With r²SCAN, we obtain for ordered Ni2Al0.5Ga0.5SiGe2 (P1) (2/2 superlattice) a density of 6.756 g/cm³, a mean distance to the nearest neighbour of 2.413 Å, a lattice constant a of 5.610 Å, a lattice constant b of 5.996 Å, a lattice constant c of 11.21 Å and a mean distance from Al to its 10 nearest neighbours of 2.636 Å.
With r²SCAN, we obtain for Pt2Cu3Ag3 (R-3m) (2 + 2 superlattice) a density of 12.76 g/cm³, a mean distance to the nearest neighbour of 2.634 Å, a lattice constant a of 5.546 Å, a lattice constant c of 26.52 Å, a mean distance from Cu to its 12 nearest neighbours of 2.702 Å and a mean distance from Ag to its 12 nearest neighbours of 2.803 Å.
With GGA-PBEsol, we obtain for Ag2Al4CoNi (Pmmm) a density of 6.693 g/cm³, a mean distance to the nearest neighbour of 2.543 Å, a lattice constant a of 2.872 Å, a lattice constant b of 5.761 Å, a lattice constant c of 6.617 Å and a mean distance from Ag to its 14 nearest neighbours of 2.891 Å.
With HSE, we obtain for ordered Ba0.5Sr0.5SnN2 (P2221) (2/2 superlattice) a density of 6.064 g/cm³, a mean distance to the nearest neighbour of 2.215 Å, a lattice constant a of 5.977 Å, a lattice constant b of 7.936 Å, a lattice constant c of 5.986 Å and a mean distance from Ba to its 4 nearest neighbours of 2.704 Å.
With HSE, we obtain for ordered AgAl0.5Ga0.5S2 (P3m1) (3/3 superlattice) a density of 4.896 g/cm³, a mean distance to the nearest neighbour of 2.429 Å, a lattice constant a of 3.547 Å, a lattice constant c of 41.14 Å, a mean distance from Al to its 6 nearest neighbours of 2.429 Å and a mean distance from Ga to its 6 nearest neighbours of 2.455 Å.
With r²SCAN, we obtain for AlTe (P63/mmc) a density of 5.109 g/cm³, a mean distance to the nearest neighbour of 2.916 Å, a lattice constant a of 4.097 Å, a lattice constant c of 13.83 Å and a mean distance from Al to its 6 nearest neighbours of 2.930 Å.
Calculations on In4PtRh (P4/mmm) (1/1 superlattice) with r²SCAN yield a density of 9.716 g/cm³, a mean distance to the nearest neighbour of 2.747 Å, a lattice constant a of 4.505 Å, a lattice constant c of 6.376 Å, a mean distance from Rh to its 8 nearest neighbours of 2.741 Å and a mean distance from Pt to its 8 nearest neighbours of 2.778 Å.
Calculations on AuCuHgLa (C2/m) (2/2 superlattice) with r²SCAN yield a density of 11.02 g/cm³, a mean distance to the nearest neighbour of 2.841 Å, a lattice constant a of 11.66 Å, a lattice constant b of 6.784 Å, a lattice constant c of 9.150 Å and a β of the conventional cell of 90.66 °.
With HSE06+D3, we obtain for GeSe2 (P21/c) a density of 4.378 g/cm³, a mean distance to the nearest neighbour of 2.358 Å, a lattice constant a of 6.672 Å, a lattice constant b of 8.453 Å, a lattice constant c of 6.366 Å and a β of the conventional cell of 103.0 °. Measurements on GeSe2 (orthorhombic) find a density of 4.345 g/cm³.
Calculations on NNi8 (Fm-3m) with GGA-PBEsol yield a density of 8.912 g/cm³, a mean distance to the nearest neighbour of 1.982 Å, a lattice constant a of 7.117 Å and a mean distance from Ni to its nearest neighbour of 2.001 Å. Experiment gives NNi8 (Fm-3m) a = 7.25 Å (film, electron diffraction).
Calculations on Se2Si (I-42d) with r²SCAN yield a density of 3.894 g/cm³, a mean distance to the nearest neighbour of 2.289 Å, a lattice constant a of 5.888 Å, a lattice constant c of 9.151 Å and a mean distance from Si to its 4 nearest neighbours of 2.289 Å. As measured, Se2Si (phase not stated) has a density of 3.665 g/cm³.
With r²SCAN, we obtain for AgBa2CuSb2 (P-6m2) (1/1 superlattice) a density of 6.226 g/cm³, a mean distance to the nearest neighbour of 3.027 Å, a lattice constant a of 4.745 Å, a lattice constant c of 9.433 Å, a mean distance from Cu to its 3 nearest neighbours of 2.739 Å and a mean distance from Ag to its 3 nearest neighbours of 2.739 Å.
Calculations on MgNbFeCo (P4/nmm) (1 + 1 superlattice) with GGA-PBEsol yield a density of 7.330 g/cm³, a mean distance to the nearest neighbour of 2.554 Å, a lattice constant a of 4.207 Å, a lattice constant c of 5.938 Å, a mean distance from Co to its 8 nearest neighbours of 2.581 Å and a mean distance from Fe to its 8 nearest neighbours of 2.569 Å.
With HSE, we obtain for CaCdP (C2/m) a density of 4.175 g/cm³, a mean distance to the nearest neighbour of 2.739 Å, a lattice constant a of 10.06 Å, a lattice constant b of 4.199 Å, a lattice constant c of 7.053 Å and a β of the conventional cell of 101.5 °.
With r²SCAN, we obtain for ordered HgSn0.5Ge0.5AsP (C2) (1/1 superlattice) a density of 6.575 g/cm³, a mean distance to the nearest neighbour of 2.456 Å, a lattice constant a of 8.368 Å, a lattice constant b of 11.54 Å, a lattice constant c of 5.908 Å and a β of the conventional cell of 134.6 °.
Calculations on Hg2InLiS4 (I-4) with r²SCAN yield a density of 5.565 g/cm³, a mean distance to the nearest neighbour of 2.465 Å, a lattice constant a of 5.778 Å, a lattice constant c of 11.64 Å and a mean distance from S to its 4 nearest neighbours of 2.510 Å.